DFT results

Crystal	Space group	Theory	Result	experiment
Sb2Se2S	R3m, no. 160	GW (G0W0@r2SCAN)	theoretical VBM–CBM gap 0.66 eV	Sb2Se2S (alloy, Pnma): band gap = 1.25 eV (nanostructure, optical absorption)
BaFe(CO3)2	P-1, no. 2	r2SCAN+U	energy above the convex hull 20 meV per atom; ρ 4.12 g/cc	-